gamma-GaSe, Ta on the Ga site (site 2 of 2), 1 in 14; vdW-DF-C09 (remark: doubtful); computed largest gap near EF: 0.377 eV; vs experimental value: undoped GaSe (R3m): band gap = 2.0 eV